- ThCr2Si2-type LaCo2P2 (I4/mmm): WC net magnetization 0.2 μ_B/atom; vs measured: saturation moment per atom 0.16 μB
- orthorhombic GdPt<sub>2</sub>AgZn<sub>2</sub> (Imm2), (001) in-plane biaxial strain of -2.4%: PBE average volume per atom 17 Å^3/atom
- cubic ordered Ge<sub>0.125</sub>Si<sub>0.875</sub> (P-43m): Tersoff (force field) (remark: without LO-TO splitting) ω<sub>max</sub>(Γ) 527 cm⁻¹
- NaLiNb2O6 (R3), -2% biaxial strain in the (0001) plane: PBEsol hole conductivity effective mass (directional harmonic mean) 2.366 m_0, ΔE vs. the undeformed cell 6.674 meV/atom, average in-plane stress (tensile positive) -4.515 GPa
- tetragonal Co<sub>2</sub>PCl (P-4m2): PET-OMat-S (machine-learned potential) softest optical mode frequency at q = 0 (negative if unstable) 111.7 cm⁻¹
- monoclinic Sb<sub>4</sub>Bi<sub>3</sub>Br<sub>3</sub> (C2/m), at the lattice parameters of Sb<sub>4</sub>Bi<sub>3</sub>Cl<sub>3</sub>: PBE mean distance to the closest neighbouring atom 2.967 Å, average Br-site bond length (first coordination sphere) 3.071 Å
- In6AlP5As2 (R3m), +1.5% biaxial strain in the (0001) plane: PET-OMat-S (machine-learned potential) ΔE vs. the undeformed cell 4.439 meV/atom, average in-plane stress (tensile positive) 1.769 GPa
- Co (Im-3m): PBEsol D(E) averaged from about 0.2 eV below to about 0.2 eV above E<sub>F</sub> 1.434 states/eV per atom, average Fermi velocity 3.261 10⁵ m/s, electron spin polarization in an energy window around E<sub>F</sub> -80.06 %, maximum local spin moment 1.675 μB; vs measured: Co (Im-3m): ordered moment 1.7 μB (film, for Co)
- tetragonal In<sub>2</sub>O<sub>2</sub>Te (I4/mmm): PBE average volume per atom 18 Å^3/atom
- CaCr2SiO6 (C2): PBE+U lattice constant a 10.04 Å, cell parameter along the b axis 8.855 Å, c-axis lattice parameter 5.507 Å, β angle of the conventional unit cell 103.5 deg
- Nb2C (R-3m): PBEsol (remark: without LO-TO splitting) ω<sub>max</sub>(Γ) 659 cm⁻¹
- orthorhombic ordered Si<sub>0.5</sub>Ge<sub>0.5</sub>O<sub>2</sub> (Cmmm): PBE0@PBE calculated minimum direct band gap 6.133 eV
- SnSSe, nanosheet, at the lattice parameters of TiSSe: LDA (remark: doubtful) EA 4.8 eV
- triclinic NiV<sub>2</sub>O<sub>6</sub>: vdW-DF-C09 maximum local spin moment 1.381 μB
- CaH<sub>4</sub>ZnO<sub>4</sub>, nanosheet, biaxially strained in plane by +1%: rev-vdW-DF2 EA 1.1 eV
- cubic Sn<sub>7</sub>C (P-43m): PET-OMat-S (machine-learned potential) (remark: without LO-TO splitting) ω<sub>max</sub>(Γ) 405 cm⁻¹
- cubic PbTiO<sub>3</sub>, relaxed from Pm-3m: PBEsol ΔH<sub>f</sub> -2.4 eV atom⁻¹; vs measured: PbTiO3 (distorted CaTiO3 type, P4mm): formation enthalpy -286.5 kcal/mol (298 K)
- monoclinic GeC<sub>3</sub>O<sub>8</sub> (C2): r²SCAN electron effective mass m* 0.88 m_0
- CuZr (Cmcm), -1.5% biaxial strain in the (100) plane: r²SCAN average volume per atom 17 Å^3/atom
- tetragonal AgCuSn (I4/mmm): BLYP calculated energy band gap 0.0 eV
- triclinic Zr<sub>2</sub>N<sub>2</sub>O (P1), under uniaxial strain of -1.5% in the [001] direction: CHGNet 0.3.0 (machine-learned potential) average volume per atom 13 Å^3/atom
- orthorhombic VMo<sub>3</sub>Ge<sub>4</sub>Si<sub>4</sub> (Imm2): r²SCAN ΔH<sub>f</sub> -0.2 eV atom⁻¹
- tetragonal Ba<sub>2</sub>TiSnO<sub>6</sub> (P4/mmm): PBEsol ΔH<sub>f</sub> -2.8 eV atom⁻¹
- Cs2BrI (P4/mmm): GW (G0W0 from PBE) calculated energy band gap 5.5 eV
- orthorhombic Hf<sub>3</sub>VO<sub>8</sub> (Amm2): PET-OMat-S (machine-learned potential) softest optical mode frequency at q = 0 (negative if unstable) -78.93 cm⁻¹
- Cd5S2Se2Te (I4mm): PET-MAD-S 1.6 (machine-learned potential) average volume per atom 23 Å^3/atom
- tetragonal In<sub>3</sub>N<sub>2</sub>Sb (I-4m2): MACE-MPA-0 (machine-learned potential) softest optical mode frequency at q = 0 (negative if unstable) 44.91 cm⁻¹
- α-LiH2N (I-4), +0.75% shear strain between [001] and [110]: PBEsol mean distance to the closest neighbouring atom 1.295 Å, minimum first-shell coordination distance d<sub>min</sub> of H 1.036 Å, maximum first-shell H–neighbour separation r<sub>max</sub> 1.038 Å
- rhombohedral CdZnAsI (R3m): LDA softest optical mode frequency at q = 0 (negative if unstable) 31.80 cm⁻¹
- monoclinic Co<sub>2</sub>InSb (C2/m): vdW-DF-C09 D(E) averaged from about 0.2 eV below to about 0.2 eV above E<sub>F</sub> 0.769 states/eV per atom
- t-ZrO<sub>2</sub>: PBE0 calculated energy band gap 6.5 eV; vs measured: band gap 5.8 eV (tetragonal)
- monoclinic SnSi<sub>3</sub>CGe<sub>3</sub> (Cm), under uniaxial strain of +2% in the [100] direction: GFN1-xTB (tight binding) (remark: doubtful: the gap is so narrow that the bands may be crossed or inverted) calculated minimum direct band gap 0.240 eV